Calculated properties

Formula, Space group, Case, measured, Method, Remark, Result
Ni2Ge, P63/mmc, at 3 GPa, -, PBE+SOC, -, average DOS within approximately ±0.2 eV of the Fermi level 0.589 states/eV per atom
WGeSi, Cmcm, -1.6% uniaxial strain along [100], -, DFT-PBE, -, average DOS within approximately ±0.2 eV of the Fermi level 0.150 states/eV per atom
LaCl (lanthanum monochloride), R-3m, -, -, DFT (LDA), -, average DOS within approximately ±0.2 eV of the Fermi level 1.737 states/eV per atom; average Fermi velocity 1.068 10⁵ m/s
In2Ga2AlAs5, F222, Imm2 order with 0% unlike pairs, -, DFT-PBEsol, -, atomic volume 25 Å³/atom
AgCuAl, I4mm, -, -, DFT-PBEsol, -, E_form -0.1 eV/atom
HfMoN2, P-3m1, at 7.5 GPa, -, AM05, doubtful, average DOS within approximately ±0.2 eV of the Fermi level 0.250 states/eV per atom
Ga6P4SbAs, Pm, -, -, PET-MAD-S 1.6+D3(BJ) (machine-learned potential), -, G_Hill 44.48 GPa; Young's modulus (Voigt–Reuss–Hill average) 110.7 GPa
Cd4Sb2O, I4/mmm, -, -, DFT-PBEsol, -, atomic volume 22 Å³/atom
PbTe, -, sheet, -, optB88-vdW, -, mean 2D Young's modulus 40.58 N/m
CdCl2-type nickel dichloride, -, -, "a = 3.465, c = 17.304 Å (single crystal, single-crystal X-ray diffraction), density = 3.55 g/cm³", PBE+D3(BJ), -, unit-cell edge length a 3.449 Å; unit-cell parameter c 17.08 Å; density 3.670 g/cm3; mean nearest-neighbour distance 2.383 Å; shortest bond length from Cl to its first coordination sphere 2.383 Å; distance from Cl to its farthest first-shell neighbor 2.383 Å
InGaAl2O6, Cm, -, -, DFT-PBE, -, shortest bond length from Ga to its first coordination sphere 1.936 Å; distance from Ga to its farthest first-shell neighbor 2.110 Å
TiSiO4, F-43m, -, -, DFT-PBEsol, doubtful, mh* (harmonic average over directions) 1.633 m₀
SnMoSe3Te, -, sheet, -, DFT-PBEsol, -, average DOS within approximately ±0.2 eV of the Fermi level 0.402 states/eV per atom
HfZrSi2O8, I-4m2, "-2.4% uniaxial strain along [100], other dimensions held", -, DFT-PBEsol, -, theoretical E_gap 4.9 eV
TaC (tantalum monocarbide), P63/mmc, started as NiAs type, "TaC (Fm-3m): bulk modulus = 330 GPa (298 K, isothermal)", r2SCAN+rVV10, -, bulk elastic modulus 315 GPa
TiVS4, -, 2D form, -, DFT-PBE, -, work function φ 5.6 eV
MnTe (manganese(II) telluride), R-3m, -, MnTe (P63/mmc): volume = 24.89 Å³/atom (diffraction), DFT-PBEsol, -, atomic volume 23 Å³/atom
B11 TiCu, -, at 2 GPa, TiCu (P4/nmm) at ambient pressure: volume = 14.22 Å³/atom (diffraction), DFT-PBE, -, atomic volume 14 Å³/atom
PdNi3Si4, Pm, -, -, DFT-PBEsol, -, average DOS within approximately ±0.2 eV of the Fermi level 0.261 states/eV per atom
Co2Cu, P4/mmm, -, -, revPBE, -, theoretical E_gap 0.0 eV
L12 La3In, Pm-3m, -2% biaxial strain in the (110) plane, -, DFT-PBE, without LO-TO splitting, ω_max(Γ) 107 1/cm
CoNi2Si6, I4/mmm, +2.25% shear strain between [001] and [100], -, PET-OMAD-S (machine-learned potential), -, strain energy per atom 1.736 meV atom⁻¹; shear stress τ 1.949 GPa
SnCdO2, P21/m, on the lattice of SnZnO2, -, r2SCAN+D3(BJ), -, CBM effective mass 0.29 m₀
InSe (indium(II) selenide), -, "2D form, -2% biaxial strain in its plane", -, DFT-HSE06, -, theoretical E_gap 2.6 eV